First-principles data

Task: estimate the LDA result for ZrTaNb₄N₆ (space group P3m1, no. 156) (20 GPa).
Answer: computed energy gap 0.00 eV

Task: estimate the PBE0 result for CdHg₂Se₃ (space group P3m1, no. 156) (remark: doubtful: the run may have ended in a false, metastable or unconverged electronic or spin state).
Answer: computed energy gap 0.39 eV

Task: estimate the r²SCAN result for FeAl (space group Pm3̄m, no. 221) (biaxial ε_∥ = +2%, (001) plane).
Answer: computed energy gap 0.00 eV
Experiment gives unstrained FeAl (Pm-3m) a band gap of 0 eV (metallic, no gap).

Task: estimate the PBE result for Cu3Au-type Pt₃Mn (ferromagnetic (111) planes stacked antiferromagnetically).
Answer: computed energy gap 0.00 eV

Task: estimate the LDA result for SnGe₂SeTe₂ (space group P3m1, no. 156) (sheared by +1.8% between the [0001] and [11̄00] axes).
Answer: computed energy gap 0.16 eV

Task: estimate the HSE06@PBE result for NbS₂Cl₂ (space group C2/m, no. 12) (uniaxial [100] strain of -2.4%).
Answer: computed energy gap 2.31 eV
When unstrained NbS2Cl2 (C2/m) is measured, the band gap is 1.89 eV (single crystal, 298 K, indirect, optical absorption).

Task: estimate the r²SCAN result for Pt5Ni3Ge2Si6 (space group Pm).
Answer: computed energy gap 0.00 eV

Q: What does PBEsol give for Sr6Ru2ZnO12 (space group C2/m) (at 9 GPa)?
A: The computed energy gap is 0.00 eV.

Q: What does rVV10 give for HgZnSSe (space group P3m1, no. 156) (biaxial ε_∥ = +0.5%, (112̄0) plane)?
A: The computed energy gap is 0.00 eV.

Task: estimate the r²SCAN result for ordered Sc₀.₂₅In₀.₇₅N (space group Pm3̄m, no. 221).
Answer: computed energy gap 0.43 eV

Q: What does HSE06@PBE give for SnBi4Te7 (space group P-3m1) (remark: doubtful: the step to a band edge, which was taken from another method's bands, may not hold here)?
A: The computed energy gap is 0.56 eV.

Q: What does PBE0@PBE give for a sheet of Sb4Se5S (-0.8% uniaxial strain in its plane, at right angles to a shortest lattice vector)?
A: The computed energy gap is 2.18 eV.

Task: estimate the HSE06 result for rock-salt PbTe (space group Fm-3m).
Answer: computed energy gap 1.08 eV
Experimentally, it has a band gap of 0.31 eV (cubic, 298 K).

Q: What does PBE0 give for CdHgZn₂Se₄ (space group P3m1, no. 156)?
A: The computed energy gap is 1.54 eV.

Q: What does LDA give for In₅GaN₆ (space group P3m1, no. 156) (uniaxial [0001] strain of +1%)?
A: The computed energy gap is 0.00 eV.

Task: estimate the HSEsol result for In₇P₅As₂ (space group C2, no. 5) (C2 site ordering, fraction of unlike pairs = 52%).
Answer: computed energy gap 0.96 eV